Computed values

* intermetallic Fe₂Rh in Cmcm: r²SCAN site magnetic moment (max.) 3.25 Bohr magnetons, magnetisation μ0M 2.12 T, magnitude of the spin polarization at the Fermi level 40 %, energetic preference for ferromagnetism over the lowest-lying alternative ordering 125 meV per magnetic atom
* intermetallic NpPd₅Al₂ in I4/mmm: r²SCAN site magnetic moment (max.) 3.63 Bohr magnetons, magnetisation μ0M 0.00 T, magnitude of the spin polarization at the Fermi level 0.00 %, energetic preference for ferromagnetism over the lowest-lying alternative ordering -120 meV per magnetic atom
* Mg2MnWO6 in R3: r2SCAN+U site magnetic moment (max.) 4.10 Bohr magnetons, magnetisation μ0M 0.00 T, energetic preference for ferromagnetism over the lowest-lying alternative ordering -3 meV per magnetic atom
* W₂Ce₂Si₂C in C2/m: r²SCAN site magnetic moment (max.) 0.77 Bohr magnetons, magnetisation μ0M 0.00 T, magnitude of the spin polarization at the Fermi level 0.00 %, energetic preference for ferromagnetism over the lowest-lying alternative ordering -7 meV per magnetic atom
* intermetallic TiCuIn in Cmcm: r²SCAN (remark: the magnetic order is undecided) site magnetic moment (max.) 0.53 Bohr magnetons, magnetisation μ0M 0.00 T, magnitude of the spin polarization at the Fermi level 0.00 %, energetic preference for ferromagnetism over the lowest-lying alternative ordering -2 meV per magnetic atom
* scandium tantalum cobalt boride (Sc₂TaCo₅B₂) in P4/mbm: r²SCAN (remark: the magnetic order is undecided) site magnetic moment (max.) 0.87 Bohr magnetons, magnetisation μ0M 0.11 T, magnitude of the spin polarization at the Fermi level 39 %, energetic preference for ferromagnetism over the lowest-lying alternative ordering -1 meV per magnetic atom
* manganese palladium arsenide (MnPd₇As₂) in I4/mmm: r²SCAN site magnetic moment (max.) 4.30 Bohr magnetons, magnetisation μ0M 0.34 T, magnitude of the spin polarization at the Fermi level 18 %, energetic preference for ferromagnetism over the lowest-lying alternative ordering 10 meV per magnetic atom
* Tl-2234 (Tl₂Ba₂Ca₃Cu₄O₁₂) in I4/mmm: r2SCAN+rVV10 site magnetic moment (max.) 0.44 Bohr magnetons, magnetisation μ0M 0.00 T, magnitude of the spin polarization at the Fermi level 0.00 %, energetic preference for ferromagnetism over the lowest-lying alternative ordering -31 meV per magnetic atom
* intermetallic TbNi₉In₂ in P4/mbm: r²SCAN (remark: 4f moments left out) site magnetic moment (max.) 0.65 Bohr magnetons, magnetisation μ0M 0.00 T, magnitude of the spin polarization at the Fermi level 0.00 %, energetic preference for ferromagnetism over the lowest-lying alternative ordering -9 meV per magnetic atom
* praseodymium erbium silicide (Pr₂ErSi₂) in P4/mbm: r²SCAN (remark: 4f moments left out; the magnetic order is undecided) site magnetic moment (max.) 0.05 Bohr magnetons, magnetisation μ0M 0.03 T, magnitude of the spin polarization at the Fermi level 1 %, energetic preference for ferromagnetism over the lowest-lying alternative ordering 0.0 meV per magnetic atom
* strontium manganese niobium oxide (Sr₂MnNbO₆) in I4/m: r2SCAN+U site magnetic moment (max.) 3.30 Bohr magnetons, magnetisation μ0M 0.00 T, energetic preference for ferromagnetism over the lowest-lying alternative ordering -7 meV per magnetic atom
* AgSi₁₅C₁₆ in I4̄3m: r²SCAN site magnetic moment (max.) 0.28 Bohr magnetons, magnetisation μ0M 0.00 T, energetic preference for ferromagnetism over the lowest-lying alternative ordering -38 meV per magnetic atom
* titanium niobium oxide (TiNb₂O₆) in P321: r²SCAN site magnetic moment (max.) 0.57 Bohr magnetons, magnetisation μ0M 0.23 T, energetic preference for ferromagnetism over the lowest-lying alternative ordering 38 meV per magnetic atom
* zinc rhodium oxide (Zn₁₅RhO₁₆) in Cm: r²SCAN (remark: the magnetic order is undecided) site magnetic moment (max.) 1.84 Bohr magnetons, magnetisation μ0M 0.09 T, energetic preference for ferromagnetism over the lowest-lying alternative ordering -1 meV per magnetic atom
* CoNdAsH in P4/nmm: r²SCAN (remark: 4f moments left out; the magnetic order is undecided) site magnetic moment (max.) 0.93 Bohr magnetons, magnetisation μ0M 0.17 T, magnitude of the spin polarization at the Fermi level 9 %, energetic preference for ferromagnetism over the lowest-lying alternative ordering 2 meV per magnetic atom
* scandium titanium antimonide (ScTiSb) in I4/mmm: r2SCAN+rVV10 site magnetic moment (max.) 0.77 Bohr magnetons, magnetisation μ0M 0.00 T, magnitude of the spin polarization at the Fermi level 0.00 %, energetic preference for ferromagnetism over the lowest-lying alternative ordering -17.4 meV per magnetic atom
* NaSmCoWO6 in P21: r2SCAN+U+rVV10 (remark: 4f moments left out) site magnetic moment (max.) 2.60 Bohr magnetons, magnetisation μ0M 0.00 T, energetic preference for ferromagnetism over the lowest-lying alternative ordering -4 meV per magnetic atom
* SnCo₇Sr₁₆Te₈O₄₈ in P1̄: r2SCAN+U (remark: the magnetic order is undecided) site magnetic moment (max.) 2.62 Bohr magnetons, magnetisation μ0M 0.03 T, energetic preference for ferromagnetism over the lowest-lying alternative ordering -12 meV per magnetic atom
* Fe5Ni6Ga in Immm: r²SCAN site magnetic moment (max.) 3.02 Bohr magnetons, magnetisation μ0M 1.56 T, magnitude of the spin polarization at the Fermi level 48 %, energetic preference for ferromagnetism over the lowest-lying alternative ordering 52 meV per magnetic atom
* sodium nickel selenide (NaNi₂Se₂) in P3̄m1: r²SCAN (remark: the magnetic order is undecided) site magnetic moment (max.) 0.73 Bohr magnetons, magnetisation μ0M 0.00 T, magnitude of the spin polarization at the Fermi level 0.00 %, energetic preference for ferromagnetism over the lowest-lying alternative ordering -1 meV per magnetic atom
* calcium vanadium oxide (Ca₂V₃O₈) in C2/m: r2SCAN+rVV10 (remark: the magnetic order is undecided) site magnetic moment (max.) 0.80 Bohr magnetons, magnetisation μ0M 0.23 T, energetic preference for ferromagnetism over the lowest-lying alternative ordering 1 meV per magnetic atom
* copper platinum sulfide (Cu₃Pt₃S₈) in R3̄m: r²SCAN site magnetic moment (max.) 0.31 Bohr magnetons, magnetisation μ0M 0.00 T, magnitude of the spin polarization at the Fermi level 0.00 %, energetic preference for ferromagnetism over the lowest-lying alternative ordering -10 meV per magnetic atom
* barium chromium oxide (BaCr₂O₄) in Pmmn: r2SCAN+U site magnetic moment (max.) 2.42 Bohr magnetons, magnetisation μ0M 0.00 T, energetic preference for ferromagnetism over the lowest-lying alternative ordering -21 meV per magnetic atom
* Gd11Al20SbO48 in F222: r²SCAN (remark: the magnetic order is undecided) site magnetic moment (max.) 6.87 Bohr magnetons, magnetisation μ0M 0.09 T, energetic preference for ferromagnetism over the lowest-lying alternative ordering -1 meV per magnetic atom
* monoclinic ferric arsenate: HSE06 site magnetic moment (max.) 3.93 Bohr magnetons, magnetisation μ0M 0.00 T, energetic preference for ferromagnetism over the lowest-lying alternative ordering -30 meV per magnetic atom [experiment: ordered moment 4.01 μB (for Fe, 4.2 K, time-of-flight neutron powder diffraction)]
* ZnCo₁₅C₁₆O₄₈ in R3̄: r2SCAN+U site magnetic moment (max.) 2.64 Bohr magnetons, magnetisation μ0M 0.05 T, energetic preference for ferromagnetism over the lowest-lying alternative ordering -6 meV per magnetic atom
* CoPd7 in I4/mmm: r²SCAN site magnetic moment (max.) 2.36 Bohr magnetons, magnetisation μ0M 0.44 T, magnitude of the spin polarization at the Fermi level 51 %, energetic preference for ferromagnetism over the lowest-lying alternative ordering 47 meV per magnetic atom
* cadmium beryllium gold telluride (Cd₃₂Be₇AuTe₄₀) in I4̄: r2SCAN+rVV10 (remark: the magnetic order is undecided) site magnetic moment (max.) 0.11 Bohr magnetons, magnetisation μ0M 0.00 T, magnitude of the spin polarization at the Fermi level 18 %
* Ac3CoO6 in Cmc21: r2SCAN+U (remark: the magnetic order is undecided) site magnetic moment (max.) 2.79 Bohr magnetons, magnetisation μ0M 0.27 T, energetic preference for ferromagnetism over the lowest-lying alternative ordering 0.0 meV per magnetic atom
* cesium manganese fluoride (Cs₄MnF₆) in R3̄c: r2SCANh (remark: the magnetic order is undecided) site magnetic moment (max.) 4.29 Bohr magnetons, magnetisation μ0M 0.23 T, energetic preference for ferromagnetism over the lowest-lying alternative ordering 0.0 meV per magnetic atom
* Pb2Mn3O8 in C2/m: r2SCAN+U+rVV10 site magnetic moment (max.) 2.63 Bohr magnetons, magnetisation μ0M 0.62 T, energetic preference for ferromagnetism over the lowest-lying alternative ordering 1 meV per magnetic atom
* manganosite (manganese(II) oxide): r²SCAN site magnetic moment (max.) 4.17 Bohr magnetons, magnetisation μ0M 0.00 T, energetic preference for ferromagnetism over the lowest-lying alternative ordering -116.5 meV per magnetic atom [experiment: ordered moment 5 μB (for Mn, neutron diffraction)]